First-principles data

compound & space group & system & theory & remark & result & experiment \\
\hline
HfTa$_2$Mn$_2$Ga$_6$ & No. 59 & - & DFT (PBE) & - & volume 15.7 Å³/atom & - \\
CoBN$_2$ & No. 187 & - & DFT-LDA & doubtful: it includes the strain energy of another functional's geometry & E$_{form}$ -0.01 eV/atom & - \\
Ni & - & - & DFT (PBEsol) & - & bulk modulus 230 GPa & bulk modulus = 186 GPa (fcc) \\
Pb2RuTiO6 & I4/m & constrained to the Pb2RuSnO6 lattice & r2SCAN meta-GGA & - & magnetization M 0.20 Bohr magnetons per atom & - \\
Mn$_3$Fe$_3$SnGe & No. 187 & at 10 gigapascals & DFT (PBEsol) & - & unit-cell parameter a 5.139 Å; c-axis length 4.101 Å; ρ$_{calc}$ 9.273 g/cm^3; average distance from each atom to its closest neighbor 2.458 Å; shortest bond length from Ge to its first coordination sphere 2.560 Å; longest Ge–neighbour distance in the first coordination sphere 2.572 Å & - \\
KLiTe & No. 129 & +2% biaxial strain in (001), no Poisson relaxation & DFT (PBEsol) & - & lowest zone-center optical phonon frequency (negative if imaginary) 71.31 cm-1 & - \\
CaNaO$_2$ & No. 123 & - & SevenNet-0 (machine-learned potential) & without LO-TO splitting & maximum zone-center phonon frequency (no LO-TO splitting) 312 cm-1 & - \\
ordered PbS$_{0.5}$Se$_{0.5}$ & No. 166 & under uniaxial strain of -1.5% in the [1$\bar{1}$00] direction & DFT-LDA & - & E$_{strain}$ 1.194 meV per atom; uniaxial stress (tension positive) -0.919 GPa & - \\
MnFePtNi$_9$ & No. 38 & under uniaxial strain of +1.5% in the [100] direction & DFT (PBEsol) & - & density of states within about 0.4 eV of the Fermi energy 1.132 states/eV per atom; spin polarisation near the Fermi level -39.74 %; largest on-site spin moment 3.139 Bohr magnetons; E$_{strain}$ 1.156 meV per atom & - \\
Y$_4$MnCuTi$_2$O$_{12}$ & No. 2 & (001) biaxial strain, ε = -1.5% & DFT (PBE) & - & volume 11.5 Å³/atom & - \\
CoNiSi & No. 38 & - & r2SCAN meta-GGA & - & magnetization M 0.33 Bohr magnetons per atom & - \\
LiSbSe$_2$ & No. 8 & (001) biaxial strain, ε = +1.5% & PBE+D3 & doubtful: the gap is so narrow that the bands may be crossed or inverted & computed band gap 0.11 eV & - \\
AlTaO4 & Cmmm & +1.8% shear strain between [100] and [001] & PET-OMAD-S (machine-learned potential) & without LO-TO splitting & maximum zone-center phonon frequency (no LO-TO splitting) 831 cm-1 & - \\
CdZnGeO4 & Imma & - & DFT (PBEsol) & - & E$_{form}$ -1.42 eV/atom & - \\
Ba$_2$AlTaO$_6$ & No. 123 & applied [100]–[001] shear of +1.8% & DFT (PBE) & doubtful & hole effective mass (harmonic mean over directions) 1.514 m0 & - \\
TiO$_2$ & No. 152 & under uniaxial strain of +0.5% in the [0001] direction & GFN1-xTB (tight binding) & - & volume 17.0 Å³/atom & unstrained TiO2 (P42/mnm): volume = 10.41 Å³/atom (diffraction) \\